DFT results

Crystal  Symmetry  System  Theory  Remark  Result  observed
intermetallic In7Al  P-6m2, no. 187  -  DFT (r2SCAN)  -  density of states N(E) averaged over approximately E_F ± 0.2 eV 0.435 states/eV per atom  -
intermetallic Nb3Ru2Mo4  P-3m1, no. 164  -  MS-PBEl  doubtful  density of states N(E) averaged over approximately E_F ± 0.2 eV 0.919 states/eV per atom  -
NaLi2AlF6  R-3  -  DFT (r2SCAN)  -  lowest ω_opt(Γ) (< 0 if imaginary) 133.8 cm^-1; average high-frequency dielectric constant 1.877; long-wavelength refractive index n_∞ averaged over polarisation directions 1.370; birefringence (n_e − n_o) 0.007  -
WTiSi3C5  P3m1, no. 156  -  HISS  -  calculated band-gap energy 0.0 eV  -
hafnium zirconium sulfide (HfZr3S8)  Pm, no. 6  -  rVV10  -  calculated band-gap energy 0.8 eV  -
Mg2Zn3Se4Te  Imm2, no. 44  at 6 gigapascals  DFT (PBEsol)  -  atomic volume 23 Å^3/atom  -
Cs2Al2P2S  C2/m, no. 12  ε_biax = +1% in the (001) plane  HSE12s+SOC  -  atomic volume 28 Å^3/atom  -
Zr4TeS3  Pmm2, no. 25  -  hybrid DFT (HSE06)  -  calculated band-gap energy 0.0 eV  -
MnGa2Se4  I-42m  -  hybrid DFT (HSE06)  -  atomic volume 25 Å^3/atom  MnGa2Se4 (I-4): volume = 24.76 Å³/atom (diffraction)
In2SbBi  I-42d  -  PET-MAD-S 1.6 (machine-learned potential)  -  atomic volume 37 Å^3/atom  -
titanium tungsten antimonide (TiW5Sb2)  P-4m2, no. 115  -  DFT (PBEsol)  -  lowest ω_opt(Γ) (< 0 if imaginary) 88.93 cm^-1; 300 K lattice-scattering resistivity in the basal plane 22.49 uOhm cm; e-ph resistivity at 300 K (I ∥ c) 26.76 uOhm cm; electron-phonon coupling constant λ 0.543; mean free path of electrons at 300 K 4.740 nm  -
intermetallic PdAg  P-6m2, no. 187  -  DFT (PBEsol)  -  lowest ω_opt(Γ) (< 0 if imaginary) 81.06 cm^-1; 300 K lattice-scattering resistivity in the basal plane 3.521 uOhm cm; e-ph resistivity at 300 K (I ∥ c) 3.058 uOhm cm; electron-phonon coupling constant λ 0.144; mean free path of electrons at 300 K 31.41 nm  -
palladium platinum arsenide (PdPtAs4)  P21/c, no. 14  -  DFT (LDA)  -  calculated band-gap energy 0.0 eV  -
hafnium sulfide (Hf2S)  P63/mmc, no. 194  ε_biax = +1.5% in the (0001) plane  DFT (PBEsol)  without LO-TO splitting  highest optical phonon frequency at Γ 321 cm^-1  -
magnesium tantalum oxide (MgTa2O6)  P42/mnm, no. 136  -  TASK  -  calculated min. direct gap 4.015 eV  optical gap = 4.28 eV (at an unstated temperature, from the absorption edge in transmission, on a single crystal)
LaTeO3F  P-1, no. 2  -  r²SCAN+D4  -  orientationally averaged effective hole mass (harmonic average) 1.792 m₀  -
La2Ni2GeP  P-6m2, no. 187  -  DFT (r2SCAN)  -  product of resistivity and electron mean free path along the c direction 131.6 10⁻¹⁶ Ω m²  -
Pb5Ge2S5Se2  R3m, no. 160  -  GW (G0W0@r²SCAN)  -  calculated band-gap energy 0.6 eV  -
intermetallic La4Pt2Cu3Ag3  Fmm2, no. 42  -  BEEF-vdW  doubtful: it relaxed to a cell whose proportions differ from the given one's by over 8%  calculated band-gap energy 0.0 eV  -
intermetallic MnCo3Ga4  P4/mmm, no. 123  -  optB86b-vdW  -  net magnetic moment μ 0.3 μ_B/atom  -
ZrTiSi  I4/mmm  +2.4% biaxial strain in the (001) plane  hybrid DFT (HSE06)  without LO-TO splitting  highest optical phonon frequency at Γ 341 cm^-1  -
Ca2ICl3  Cm, no. 8  -  GW (G0W0@PBEsol)  -  calculated min. direct gap 6.654 eV  -
calcium copper gallium germanide (CaCuGa2Ge)  I4mm, no. 107  -  r²SCAN-L  -  density of states N(E) averaged over approximately E_F ± 0.2 eV 0.210 states/eV per atom  -
strontium calcium selenide (SrCa2Se3)  P-3m1, no. 164  -  DFT (PBEsol)  -  K_0 50 GPa  -